[r2SCAN] Sn2ClF3 in No. 198: average volume per atom = 20 Å^3/atom [experiment: Sn2ClF3 (P212121): volume = 20.39 Å³/atom (diffraction)]